Calculations on Pd7Li3 (space group C2/m) (on the lattice of Ni7Li3) with r2SCAN yield a calculated VBM–CBM gap of 0.00 eV. Calculations on ZnPo (space group P6$_3$mc, hexagonal) with HSE06 yield a calculated VBM–CBM gap of 0.46 eV. Calculations on V$_2$MoO$_8$ (space group Cmm2, orthorhombic) with M05-2X yield a calculated VBM–CBM gap of 5.34 eV. Calculations on Mn$_2$Li$_5$Ga (space group Pbam, orthorhombic) with r2SCAN yield a calculated VBM–CBM gap of 0.00 eV. With HSE06+D3, we obtain for C12H12N2Po2 (space group P-1) a calculated VBM–CBM gap of 1.64 eV. With HSE06, we obtain for Ti$_{15}$Al$_6$Bi$_2$As (space group Fmmm, orthorhombic) (keeping the Ti$_{15}$In$_6$Bi$_2$As lattice) a calculated VBM–CBM gap of 0.00 eV. Calculations on ordered Ga$_{0.5}$Al$_{0.5}$As (space group P3m1, trigonal) (keeping the InAlAs$_2$ lattice) with LDA yield a calculated VBM–CBM gap of 0.22 eV. With r2SCAN+SOC, we obtain for UV$_2$ (space group Fd$\bar{3}$m, cubic) (+4.5% [001] uniaxial strain, lateral dimensions fixed) a calculated VBM–CBM gap of 0.00 eV. Calculations on Ca$_2$PI (space group P3m1, trigonal) with PBE0 yield a calculated VBM–CBM gap of 3.82 eV. With GW (G0W0@r2SCAN), we obtain for K$_4$NiPdTe$_4$ (space group C2/m, monoclinic) a calculated VBM–CBM gap of 1.12 eV. Calculations on ordered MgGe$_{0.5}$Sn$_{1.5}$O$_3$ (space group Cm, monoclinic) with revTPSS yield a calculated VBM–CBM gap of 1.38 eV. With GW (G0W0@HSE06), we obtain for Li3LaAs2 (space group P-3m1) a calculated VBM–CBM gap of 0.97 eV. With rev-vdW-DF2, we obtain for SiSb$_4$Te$_7$ (space group P$\bar{3}$m1, trigonal) (under biaxial strain of -1.2% in the (0001) plane) (remark: doubtful: the gap is so narrow that the bands may be crossed or inverted) a calculated VBM–CBM gap of 0.09 eV. Experimentally, CuAlS2 (chalcopyrite, I-42d) has a band gap of 3.5 eV (direct). With HSE06, we obtain for CuAlS2 (space group P-4m2) a calculated VBM–CBM gap of 2.80 eV. Calculations on La$_4$OsRhFe$_2$Si$_8$ (space group Cm, monoclinic) with r2SCAN yield a calculated VBM–CBM gap of 0.00 eV. With LDA (VWN), we obtain for ordered TiS$_{1.5}$Te$_{0.5}$ (space group P3m1, trigonal) (at 4 gigapascals) a calculated VBM–CBM gap of 0.00 eV. Calculations on C4H20Cl6Ir2O6 (space group P-1) (at 4 GPa) with DD-RSH-CAM yield a calculated VBM–CBM gap of 5.91 eV. Calculations on Sb$_2$InSn (space group P4/mmm, tetragonal) (under biaxial strain of -1% in the (001) plane) with HISS yield a calculated VBM–CBM gap of 0.00 eV. Experiment gives Nb3Rh (Pm-3n) a band gap of 0 eV (a metal, no gap). Calculations on Nb$_3$Rh (space group Cmcm, orthorhombic) with HSE06 yield a calculated VBM–CBM gap of 0.00 eV. Calculations on In$_3$Ga$_3$P$_2$As$_4$ (space group P3m1, trigonal) with PBE0 yield a calculated VBM–CBM gap of 1.50 eV. Calculations on Cd$_3$Hg$_2$ZnTe$_6$ (space group Cm, monoclinic) (under biaxial strain of -3% in the (001) plane) with HSE06 yield a calculated VBM–CBM gap of 0.94 eV. Calculations on ZrCoGa$_2$ (space group Cmcm, orthorhombic) with HSE06 yield a calculated VBM–CBM gap of 0.00 eV. Calculations on CsRbMnF$_5$ (space group Pmmm, orthorhombic) with CAM-B3LYP yield a calculated VBM–CBM gap of 6.61 eV. Calculations on C$_{15}$H$_7$Cl$_2$N$_4$O$_2$ (space group P2$_1$/c, monoclinic) with OFR2 yield a calculated VBM–CBM gap of 0.32 eV. As measured, Ga0.25Al0.75N (alloy, wurtzite, P63mc) has a band gap of 5.25 eV (film, 300 K, deep-UV photoluminescence). Calculations on ordered Ga$_{0.25}$Al$_{0.75}$N (space group P$\bar{4}$3m, cubic) with PBEsol yield a calculated VBM–CBM gap of 3.31 eV. As measured, InP (P63mc) has a band gap of 1.42 eV (nanostructure, 300 K, photoluminescence). Calculations on wurtzite InP (space group P63mc) (-2.4% biaxial strain in the (10-10) plane, other dimensions held) with RS-DDH yield a calculated VBM–CBM gap of 1.52 eV. Calculations on Ti$_2$PtAl$_3$ (space group R$\bar{3}$m, rhombohedral) with PBEsol yield a calculated VBM–CBM gap of 0.00 eV. With PBEsol+D3, we obtain for ordered Sn$_{0.25}$Ge$_{0.5}$Si$_{0.25}$Se$_2$ (space group P$\bar{4}$, tetragonal) (under biaxial strain of +0.5% in the (100) plane) a calculated VBM–CBM gap of 1.73 eV. Calculations on K$_2$MgH$_4$ (space group I4/mmm, tetragonal) with GW (G0W0@PBEsol) yield a calculated VBM–CBM gap of 5.69 eV. Calculations on La$_2$NiCu (space group P2$_1$/m, monoclinic) with PBEsol yield a calculated VBM–CBM gap of 0.00 eV. With PBEsol, we obtain for CaMgZn$_2$Se$_4$ (space group Pm, monoclinic) (remark: doubtful: a label or description may not fit the structure that was computed) a calculated VBM–CBM gap of 1.15 eV. With HLE17, we obtain for Be3Zn3S4Te2 (space group P3m1) (+1.5% biaxial strain in the (0001) plane, other dimensions held) a calculated VBM–CBM gap of 2.17 eV.